First-principles data

HSE12s gives NbCuO$_{3}$ (space group No. 14) ((001) plane strained biaxially by -1%) a computed band-gap energy of 1.96 eV. Experimentally, unstrained NbCuO3 (C2/m) has a band gap of 1.89 eV (powder, diffuse reflectance).
LAK gives ordered Ga$_{0.5}$Al$_{0.5}$As (space group No. 8) a directionally averaged hole effective mass (harmonic mean) of 0.266 mₑ.
r2SCAN gives ordered Mg$_{0.5}$Cd$_{0.5}$CoO$_{2}$ (space group No. 65) (remark: doubtful) a mean nearest-neighbour distance of 2.119 angstrom, a lattice parameter a of 6.110 angstrom, a b-axis length of 8.983 angstrom and a unit-cell edge length c of 3.029 angstrom.
PBEsol+DMFT gives NiCu$_{3}$Pd$_{4}$Mn (space group No. 42) (under 6 GPa) a largest persistent d-electron local moment in the paramagnet of 3.829 Bohr magnetons and a maximum equal-time d-shell moment of 3.937 Bohr magnetons.
HSE06 predicts that Bi2GeO5 (space group Cmc21) (+2% biaxial strain in the (100) plane) has a computed band-gap energy of 3.60 eV. As measured, Bi2GeO5 (orthorhombic, Cmc21) has an optical gap of 3.35 eV (powder, nanostructure, from absorption edge near 370 nm, nanosheet microflowers, UV-vis diffuse reflectance).
GLLB-SC predicts that SnTiZrS$_{6}$ (space group No. 146) has a computed minimum direct band gap of 1.781 eV.
PBEsol gives Nb$_{2}$HfBaO$_{8}$ (space group No. 164) a lowest optical phonon frequency at Γ (imaginary shown as negative) of -48.43 1/cm.
mTASK predicts that InCs$_{2}$H$_{5}$ (space group No. 123) (uniaxial strain ∥ [110]: +2%) (remark: doubtful: the differences between the cells may be largely numerical noise or rounding) has an effective mass of electrons of 0.59 mₑ.
r2SCAN+D3(BJ) gives C10H12O8 (space group P-1) (at 1.5 GPa) a d$_{max}$ from C to its first coordination shell of 1.494 angstrom and a dilatation ΔV/V of -8.492 %.
HSE06+BSE predicts that K6OSe2 (space group P-3m1) (+3% shear strain between [1-100] and [0001]) has an E$_{b}$ (lowest direct exciton) of 0.681 eV and an excitation energy of the lowest-lying bright excitonic state of 2.008 eV.
PBEsol gives TiPt2Al5 (space group I4/mmm) (+1.2% uniaxial strain along [100]) a density of states N(E) averaged over approximately E$_{F}$ ± 0.2 eV of 0.309 states/eV per atom, a total energy per atom referenced to zero strain of 1.205 meV atom⁻¹ and a σ (uniaxial, tension positive) of 2.073 GPa.
PET-OMAD-S+D3(BJ) (machine-learned potential) gives C$_{6}$H$_{7}$NO$_{3}$ (space group No. 11) (under 1.5 GPa) (remark: without LO-TO splitting) a highest Γ-point phonon frequency of 3145 1/cm.
PBEsol gives AlPd$_{3}$PtNi$_{3}$ (space group No. 15) a lattice parameter a of 5.252 angstrom, a b-axis length of 15.07 angstrom, a unit-cell edge length c of 5.249 angstrom, a D$_{calc}$ of 11.48 g/cm^3, a mean nearest-neighbour distance of 2.592 angstrom and an interaxial angle β in the conventional cell of 92.32 deg.
GFN1-xTB (tight binding) gives GaAl$_{2}$P$_{2}$As (space group No. 71) (under 10 GPa) an atomic volume of 15.9 Å3/atom.
PBEsol+DMFT predicts that Fe$_{4}$PtCo$_{2}$ (space group No. 107) has a largest persistent d-electron local moment in the paramagnet of 2.424 Bohr magnetons and a maximum equal-time d-shell moment of 2.705 Bohr magnetons.
LDA gives Pd$_{6}$Zn$_{2}$B (space group No. 225) a density of states N(E) averaged over approximately E$_{F}$ ± 0.2 eV of 0.465 states/eV per atom.
r2SCAN predicts that MoTiAs$_{2}$ (space group No. 26) (uniaxial strain ∥ [001]: +2%) has a density of states N(E) averaged over approximately E$_{F}$ ± 0.2 eV of 0.425 states/eV per atom, a total energy per atom referenced to zero strain of 3.029 meV atom⁻¹ and a σ (uniaxial, tension positive) of 2.877 GPa.
HISS gives NiCuO$_{2}$ (space group No. 98) ((100) plane strained biaxially by +2%) an atomic volume of 10.2 Å3/atom.
PBEsol predicts that AlNi$_{2}$Cd (space group No. 123) has a lowest optical phonon frequency at Γ (imaginary shown as negative) of 124.3 1/cm.
PBEsol gives W2Ir3Ru3 (space group P-3m1) a bulk modulus of 367 GPa.
PBEsol gives Pt$_{3}$PdSi$_{8}$ (space group No. 221) (remark: doubtful) a density of states N(E) averaged over approximately E$_{F}$ ± 0.4 eV of 0.318 states/eV per atom.
SevenNet-0 (machine-learned potential) gives CuHf$_{3}$ (space group No. 123) a lowest optical phonon frequency at Γ (imaginary shown as negative) of 74.29 1/cm.
rMS-RPBEl predicts that GaPt$_{2}$Sc (space group No. 123) has an atomic volume of 16.3 Å3/atom.
PBEsol gives antiperovskite SnBa$_{3}$O (space group No. 221) (under uniaxial strain of +3% in the [001] direction, other dimensions fixed) a lowest optical phonon frequency at Γ (imaginary shown as negative) of 39.65 1/cm.